Calculated properties

We ran r2SCAN meta-GGA on In$_6$AlAs$_6$Bi (space group #160) and found that its theoretical band gap is 0.0 eV.

We ran DFT (PBEsol) on Pt$_4$Pd$_2$Ge$_3$ (space group #38) and found that its theoretical band gap is 0.0 eV.

We ran B1WC on In$_3$P$_2$As (space group #115) (P-4m2 order with 44% unlike pairs) and found that its theoretical band gap is 1.0 eV.

When InSn$_4$AuSb$_4$ (space group #3) (-1% uniaxial strain along [001]) is calculated with HSE06 hybrid DFT, the theoretical band gap is 0.0 eV.

We ran r2SCAN meta-GGA on ReNi4 (space group I4/m) and found that its theoretical band gap is 0.0 eV.

We ran DFT (PBEsol) on n = 3 Ruddlesden–Popper Ti$_3$Sr$_4$O$_{10}$ (at 12 GPa) and found that its theoretical band gap is 1.9 eV. Measurements on Ti3Sr4O10 (I4/mmm) find a band gap of 3.39 eV (film, 49.3 nm, in the basal plane, ellipsometry and reflectivity).

We ran r2SCAN meta-GGA on Sr3In2Cu2O5Se2 (space group I4/mmm) and found that its theoretical band gap is 0.6 eV.

We ran DFT (PBEsol) on PbBi2Ta2O9 (space group I4/mmm) and found that its theoretical band gap is 1.9 eV.

We ran mBEEF on TiTaRe3 (space group Fmm2) (-3.6% biaxial strain in the (001) plane, other dimensions held) and found that its theoretical band gap is 0.0 eV.

We ran r2SCAN meta-GGA on NiLa (space group #194) and found that its theoretical band gap is 0.0 eV. Experiment gives NiLa (Cmcm) a band gap of 0 eV (a metal, no gap).

When Cl (space group C2/m) is calculated with PBEsol+D3, the theoretical band gap is 1.6 eV.

We ran HSE06 hybrid DFT on HfRh4In2Si (space group P4/mmm) (+2% biaxial strain in the (001) plane) and found that its theoretical band gap is 0.0 eV.

We ran B1WC on ordered Mg$_{0.75}$Zn$_{0.25}$S$_{0.25}$Te$_{0.25}$Se$_{0.5}$ (space group #38) and found that its theoretical band gap is 1.8 eV.

When Zn$_4$Cd$_2$S$_5$Te (space group #143) (-4.5% biaxial strain in the (0001) plane, other dimensions held) is calculated with LAK, the theoretical band gap is 2.7 eV.

When CdAu$_4$Hf (space group #12) is calculated with HSE06 hybrid DFT, the theoretical band gap is 0.0 eV.

When LiCu3ZrTe4 (space group P-43m) (+2.4% shear strain between [001] and [110]) is calculated with HSE06 hybrid DFT, the theoretical band gap is 2.2 eV.

We ran PBEsol0 on MnMg$_2$IBr$_5$ (space group #8) (spins ferromagnetic) and found that its theoretical band gap is 5.1 eV.

When Ir2AgRh3Ni2Al8 (space group Amm2) is calculated with DFT (PBEsol), the theoretical band gap is 0.0 eV.

We ran HSE06+D3(BJ) on C$_2$H$_6$Br$_5$SeTa (space group #36) and found that its theoretical band gap is 2.9 eV.

We ran DFT (PBEsol) on Al$_2$Cu$_2$FeMnTi$_2$ (space group #115) and found that its theoretical band gap is 0.0 eV.

We ran r2SCAN meta-GGA on Ti2Pd2GaSb (space group Ama2) (at 2.5 GPa) and found that its theoretical band gap is 0.7 eV.

We ran HSE06 hybrid DFT on MgC2 (space group P42/mnm) and found that its theoretical band gap is 3.7 eV.

We ran DFT-LDA on Xe (space group #194) (at 4.5 GPa) and found that its theoretical band gap is 6.1 eV. As measured, Xe (Fm-3m) at ambient pressure has a band gap of 9.33 eV (limit of the j=3/2 exciton series).

We ran DD-r²SCANH on C8H12N4 (space group P-1) (at 1 GPa) and found that its theoretical band gap is 7.1 eV.

We ran DFT-LDA on Bi$_5$GeS$_4$ (space group #87) and found that its theoretical band gap is 0.0 eV.

When CdBAsO$_5$ (space group #152) (on the lattice of CaBAsO5) is calculated with HSE06 hybrid DFT, the theoretical band gap is 3.2 eV.

When Mg$_3$P$_2$ (space group #12) (-2.4% biaxial strain in the (001) plane) is calculated with mBEEF, the theoretical band gap is 1.9 eV. Experiment gives unstrained Mg3P2 (Ia-3) a band gap of 1.6 eV (approximate value).

We ran HSE06 hybrid DFT on ScNaSe$_2$ (space group #156) (on the lattice of CuScSe2) and found that its theoretical band gap is 2.7 eV.

When Al$_2$In$_2$BP$_5$ (space group #8) (+2.4% biaxial strain in the (010) plane, other dimensions held) is calculated with GW (G0W0 from r²SCAN), the theoretical band gap is 1.6 eV.

When MnCs$_2$F$_5$ (space group #123) is calculated with PBEsol+DMFT (remark: not the ground state; doubtful: the differences between the cells may be largely numerical noise or rounding), the theoretical band gap is 3.1 eV.

When ordered Mg$_{0.8}$Zn$_{0.2}$S (space group #160) (-0.75% uniaxial strain along [11-20]) is calculated with HSE06 hybrid DFT, the theoretical band gap is 3.9 eV.

When SiO$_2$ (space group #141) is calculated with HSE06@PBE, the theoretical band gap is 8.2 eV. As measured, SiO2 (quartz, P3121) has a band gap of 9.0 eV (approximate).